How well do first-principles methods describe NiSn (Pbam)?

Volume. Calculations give 16.35 Å³/atom with r2SCAN. Experiment gives 16.26 Å³/atom (diffraction).